First-principles data

3R-molybdenum disulfide in R3m, 2D form, 5L | PBEsol (remark: doubtful) | IP 5.34 eV [expt.: MoS2 (2H monolayer, P63/mmc): ionisation energy = 6.02 eV (monolayer, UPS)]
beta-tin nitride, (0001) surface plane, 8.6 Å slab | r2SCAN | IP 5.95 eV [expt.: Sn3N4 (Fd-3m): ionisation energy = 5.9 eV (film)]
monoclinic Ga2S3 in Cc, (010) surface, 6.4 Å film | PBEsol | IP 6.08 eV
β-silicon nitride, (0001) surface plane, 5.8 Å slab | PBE+D3 | IP 6.15 eV
Sr2HfSiO6 in Fm-3m, (110) surface, 10.9 Å film | r2SCAN+D3(BJ) | IP 5.30 eV
ordered AlTe0.5Se0.5, 2D form | PBEsol (remark: doubtful) | IP 5.21 eV
zinc-blende InP in F-43m, (110) surface, 12.6 Å film | PBE | IP 5.19 eV [expt.: ionisation energy = 5.77 eV (single crystal, (110) face, 1x1 surface)]
Ga3S2Se in C2/m, 2D form, 2L | PBE+D3(BJ) | IP 5.72 eV
tetragonal scheelite bismuth vanadate in I4_1/a, (001) surface plane, 11.6 Å slab | LDA | IP 7.51 eV
lanthanum yttrium oxide in P3m1, (11-20) surface plane, 7.6 Å slab | LDA | IP 4.54 eV
WSeTe in P-3m1, sheet, 2 layers | r2SCAN+D3(BJ) | IP 4.26 eV
gallium oxide, (0001) thin film, thickness of about 9 Å, with substitution of the outermost Ga by Lu | PBE (remark: doubtful) | IP 2.88 eV
ordered Sc0.5Al0.5N in P4/mmm, (110) surface plane, 12.8 Å slab | r2SCAN | IP 3.66 eV
lonsdaleite (carbon) in P6_3/mmc, (10-11) surface plane, d_slab = 12.5 Å, hydrogen termination | HSE06@PBE | IP 3.61 eV
CGeSiSn in P3m1, (11-20) surface plane, 3.7 Å slab | PBEsol | IP 4.82 eV
In6Se5S in Cm, sheet, 1 layer | r2SCAN+D3(BJ) | IP 6.27 eV
AlAs2Ga2N in Imm2, (010) surface plane, 7.7 Å slab | PBE+D3 | IP 4.43 eV
3C-aluminum nitride, (110) surface plane, 6.2 Å slab | RPBE | IP 5.69 eV [expt.: AlN (P63mc): ionisation energy = 9.5 eV (air-exposed epitaxial film, unchanged after sputter and anneal, synchrotron ARUPS)]
wurtzite cadmium oxide, (10-10) surface plane, 15.7 Å slab | PBEsol | IP 5.67 eV
As2O3 in Fdd2, sheet, 3 layers | PBE+D2 | IP 6.07 eV
ordered AlP0.2As0.8 in R3m, (11-20) surface plane, 4.0 Å slab | PBEsol | IP 5.62 eV
3R-molybdenum diselenide in R3m, 2D form, 5L | revTPSS (remark: doubtful) | IP 4.74 eV
MgCdSSe in P3m1, (11-20) surface, 4.2 Å film | PBE | IP 6.33 eV
wurtzite magnesium selenide in P6_3mc, (11-20) surface plane, 4.2 Å slab | r2SCAN+D3(BJ) | IP 6.68 eV
GeSi4Sn in Imm2, (010) surface plane, d_slab = 4.0 Å, hydrogen termination | HSE06@PBE | IP 5.16 eV
ordered PbTe0.5S0.5 in P4/mmm, (110) surface plane, 6.3 Å slab | rev-vdW-DF2 | IP 4.53 eV
ordered Cd0.5Zn0.5Te in Pmn2_1, (100) surface plane, 6.8 Å slab | PBE0@PBE | IP 6.33 eV
rhombohedral tungsten disulfide, 2D form, 1 ML | LDA | IP 5.93 eV [expt.: WS2 (R3m): ionisation energy = 5.74 eV (film, 1 layer)]
B4 magnesium oxide, (11-20) surface plane, 16.5 Å slab | HSE06 | IP 6.74 eV [expt.: MgO (Fm-3m): ionisation energy = 9.1 eV (UPS)]
brookite titanium dioxide, (010) surface plane, 13.9 Å slab | HSE06 | IP 8.80 eV [expt.: TiO2 (anatase, I41/amd): ionisation energy = 7.3 eV (valence band maximum relative to vacuum)]
ordered Ge0.5Si0.5O2 in P2_1, (001) surface plane, 7.1 Å slab | PBEsol+D3(BJ) | IP 7.93 eV
LiCl in P63mc, (10-10) surface, 3.4 Å film | r2SCAN | IP 7.98 eV